Calculated properties

Ni3Al (Cmmm) | PBEsol | bulk modulus 202 GPa; vs measured: Ni3Al (γ', Pm-3m): bulk modulus = 174.3 GPa
AgCu3 (Pmmn) | HSE06 | calculated band gap 0.00 eV
ZnMgCu7Ca3 (R-3m), R-3m order with 100% unlike pairs | PET-OMat-S (machine-learned potential) | transverse speed of sound in a polycrystal 2.159 km/s | elastic Debye temperature 278.6 K
Ni2In-type FeMnGe | MACE-MPA-0 (machine-learned potential) | volume 12.5 Å³/atom
Cr4BC (I422), +1.6% biaxial strain in the (001) plane | MACE-MPA-0 (machine-learned potential) | volume 9.1 Å³/atom
ordered Hf0.8Zr0.2Co (P4/mmm) | PET-OMat-S (machine-learned potential) (remark: without LO-TO splitting) | top optical phonon 197 cm-1
GaCuMn2N (P4/mmm) | PET-OMat-S (machine-learned potential) (remark: not the ground state; without LO-TO splitting) | top optical phonon 656 cm-1
sudovikovite (PtSe2), +1% uniaxial strain along [11-20], other dimensions held | HSE06+D3(BJ) | calculated band gap 0.00 eV; vs measured: PtSe2 (1T, P-3m1): band gap = 0.62 eV (film, bilayer, scanning tunneling spectroscopy)
Ti5Sc3N8 (R-3m), +2% uniaxial strain along [1-100], other dimensions held | PBEsol | density of states within about 0.4 eV of the Fermi level 0.355 states/eV per atom | energy relative to the unstrained cell 5.865 meV/atom | uniaxial stress, positive in tension 9.595 GPa
In12Mn (Im-3) | PBEsol | volume 24.1 Å³/atom
Cr3Ti2Zr2N7 (R3m) | PBEsol | net moment 0.47 μB/atom
tetragonal SrC2 (I4/mmm) | PBEsol | density 3.337 g/cm³ | mean distance to the nearest neighbour 1.756 Å | lattice constant a 4.056 Å | lattice constant c 6.753 Å | shortest distance from Sr to another atom 2.745 Å; vs measured: density = 3.26 g/cm³ (X-ray density), a = 4.114, c = 6.766 Å (diffraction)